First-principles data

monoclinic ZnAs₂, Au at the Zn position (Au_Zn) (site 1 of 2), site fraction 1/16 by DFT-HSE06 => theoretical widest gap near the Fermi level 0.488 eV, theoretical gap between filled and empty levels 0.000 eV; vs lab value: undoped ZnAs2 (P21/c): band gap = 0.98 eV (300 K, exciton line in transmission plus binding energy)
(112̄0)-oriented Nb₄InB₂P surface (#187), 4.9 Å thin film by DFT-HSE06 => theoretical band gap 0.00 eV
Sc2Ni4GaGe3 (P-4m2), In substituting for Ge (4-fold site), 1 in 12 by HISS => density of states within about 0.4 eV of the Fermi level 0.442 states/eV per atom
Ba₂GaSe (#63) by vdW-DF-cx (remark: doubtful: it includes the strain energy of another functional's geometry) => energy of formation -1.33 eV/atom
Ti2GaC (R3m), (11-20) surface, 6.1 Å film by DFT-r2SCAN => surface energy 2.37 J/m2
(110)-oriented Hf₂NbGe surface (#123), 4.9 Å thin film by DFT-PBEsol => work function 4.32 eV
Ta₄Ir₅ (#139), Cu at the Ir position (Cu_Ir) (next to 6 Ir and 6 Ta), site fraction 1/15 by optPBE-vdW => density of states within about 0.4 eV of the Fermi level 0.685 states/eV per atom
AuSn3Te4 (R3m), neutral Te-on-Sn antisite (site 1 of 3), 32-atom cell by DFT-PBEsol => density of states within about 0.4 eV of the Fermi level 0.372 states/eV per atom
HfS₂Cl₂, free-standing 2D crystal by HSE03 => electron affinity 4.07 eV
Fe₄Al₃, (001)-cut slab, around 10 Å thick, {100} surface in the parent cubic setting, substitutional In on the outermost Al sites by DFT (LDA) => net moment 1.11 μB/atom
CdZn5SeTe5 (Cm), neutral Se interstitial, 36-atom cell, from the pure elements by DFT-r2SCAN (remark: doubtful: it includes the strain energy of another functional's geometry) => defect formation energy 1.29 eV
AlBiSe, free-standing 2D crystal by WC => ionization energy 4.31 eV
Ba₃BiO (#166) by DFT-r2SCAN => lattice constant a 7.696 Å, lattice constant c 9.434 Å, density 6.557 g/cm³, mean distance to the nearest neighbour 2.947 Å, mean distance from Bi to its 12 nearest neighbours 3.849 Å
(100)-oriented Ca₃Pd₂Au₇ surface (#12), 4.5 Å thin film by MS0 (remark: doubtful: it includes the strain energy of another functional's geometry) => surface energy 0.97 J/m2
Fe₅Co₄Ge (#12) by DFT-r2SCAN => spin polarisation near the Fermi level 6.02 %, largest spin moment on one atom 3.057 μB
YAgSSe (#166) by MS1 (remark: doubtful: it includes the strain energy of another functional's geometry) => energy of formation -1.33 eV/atom
Ti₆C₅O (#12), neutral Ti vacancy (V_Ti) (site 2 of 2), 36-atom cell, chemical potentials of the pure elements by DFT-r2SCAN => defect formation energy 6.74 eV
Rb₂PdSSe (#44) by DFT-r2SCAN => mean electron mass 0.73 m_e
Hf5Ru4Co (P4/mmm), (110) surface, 6.8 Å film by DFT-PBEsol => surface energy 2.44 J/m2
SrCaO2 (P4/mmm), (110) surface, 22.3 Å film by DFT-PBEsol (remark: doubtful: two programs disagree under PBEsol) => electron affinity 0.98 eV
(110)-oriented Nb₈Ge surface (#69), 8.3 Å thin film by MS-B86bl => density of states within about 0.2 eV of the Fermi level 0.954 states/eV per atom
(100)-oriented RuPS surface (#14), 10.7 Å thin film by DFT-r2SCAN => theoretical smallest direct gap 0.563 eV
InGa₄NAs₄ (#160) by DFT-PBEsol => elastic constant C44 35.37 GPa, Poisson's ratio (Hill average) 0.270, Vickers hardness (empirical estimate) 6.243 GPa, longitudinal speed of sound in a polycrystal 4.856 km/s, transverse speed of sound in a polycrystal 2.725 km/s, elastic Debye temperature 326.8 K
CdC₄N₂H₄Cl₂ (#12), Te at the Cl position (Te_Cl), site fraction 1/4 by HLE17 => net spin moment of the cell 0.997 μB, largest spin moment on one atom 0.526 μB